Simulation summary

DFT-r2SCAN predicts that ZnSnO2 (space group C2/m) has a r2SCAN gap without the coupling of 1.93 eV.
DFT-r2SCAN gives C7H8Br3N (space group P21/c) a r2SCAN gap without the coupling of 2.58 eV.
DFT-r2SCAN predicts that Ca2Ga2Sn2O9 (space group Pbcn) has a r2SCAN gap without the coupling of 3.18 eV.
DFT-r2SCAN predicts that C6H12Cl4N2O2Sn (space group P-1) has a r2SCAN gap without the coupling of 4.34 eV.
DFT-r2SCAN predicts that C6H4AgNO2 (space group P21/c) has a r2SCAN gap without the coupling of 2.44 eV.
DFT-r2SCAN gives Cs3TlTe4 (space group Immm) a r2SCAN gap without the coupling of 0.34 eV.
DFT-r2SCAN gives Cd3SeF4 (space group Cc) a r2SCAN gap without the coupling of 2.12 eV.
DFT-r2SCAN predicts that C24H26N4O14Zn (space group P-1) has a r2SCAN gap without the coupling of 1.97 eV.
DFT-r2SCAN predicts that Bi3HfNbO9 (space group P21) has a r2SCAN gap without the coupling of 3.37 eV.
DFT-r2SCAN gives Rb2LaNb2O7Cl (space group P4/mmm) a r2SCAN gap without the coupling of 2.07 eV.
DFT-r2SCAN predicts that CaSi2B2O8 (space group Pnma) has a r2SCAN gap without the coupling of 6.48 eV.
DFT-r2SCAN predicts that BaAu2SnTe4 (space group I222) has a r2SCAN gap without the coupling of 0.12 eV.
DFT-r2SCAN gives BaLaBr5 (space group C2/c) a r2SCAN gap without the coupling of 3.59 eV.
DFT-r2SCAN predicts that CaLaCuS3 (space group Pnma) has a r2SCAN gap without the coupling of 1.82 eV.
DFT-r2SCAN predicts that RaSr2As2 (space group P-3m1) has a r2SCAN gap without the coupling of 1.75 eV.
DFT-r2SCAN predicts that BaSrYSbO6 (space group F-43m) has a r2SCAN gap without the coupling of 4.69 eV.
DFT-r2SCAN gives YHCl2 (space group P63/mmc) a r2SCAN gap without the coupling of 4.69 eV.
DFT-r2SCAN predicts that Rb2NaIrBr6 (space group P-3m1) has a r2SCAN gap without the coupling of 1.98 eV.
DFT-r2SCAN gives CsKMgF4 (space group I4mm) a r2SCAN gap without the coupling of 6.78 eV.
DFT-r2SCAN predicts that Rb2TlRhBr6 (space group Fm-3m) has a r2SCAN gap without the coupling of 1.51 eV.
DFT-r2SCAN predicts that LiMgPaS4 (space group Imma) has a r2SCAN gap without the coupling of 2.00 eV.
DFT-r2SCAN gives SnB2O3F2 (space group P31m) a r2SCAN gap without the coupling of 4.98 eV. In experiments on it, the band gap is 5.1 eV (powder, UV-vis reflectance).
DFT-r2SCAN gives BaMg2Sb2 (space group P-3m1) a r2SCAN gap without the coupling of 1.19 eV.
DFT-r2SCAN predicts that Rb2SiSe4 (space group C2/m) has a r2SCAN gap without the coupling of 2.07 eV.
DFT-r2SCAN predicts that Li2Rh2GeO6 (space group C2/m) has a r2SCAN gap without the coupling of 2.11 eV.
DFT-r2SCAN predicts that C5H8AgBrN2 (space group C2/c) has a r2SCAN gap without the coupling of 3.16 eV.
DFT-r2SCAN gives Ca2RhSbO6 (space group P21/c) a r2SCAN gap without the coupling of 1.26 eV.
DFT-r2SCAN gives α-cristobalite SiO2 (space group P41212) a r2SCAN gap without the coupling of 6.34 eV. In experiments on SiO2 (amorphous), the band gap is 9.3 eV (photoconductivity).
DFT-r2SCAN predicts that AgSeH (space group Ama2) has a r2SCAN gap without the coupling of 0.72 eV.
DFT-r2SCAN gives Cs2LiYBi2 (space group Ibam) a r2SCAN gap without the coupling of 1.24 eV.
DFT-r2SCAN predicts that KCu(SO4)2 (space group P-1) has a r2SCAN gap without the coupling of 1.04 eV.
DFT-r2SCAN predicts that CoH4C6O3 (space group P-1) has a r2SCAN gap without the coupling of 3.00 eV.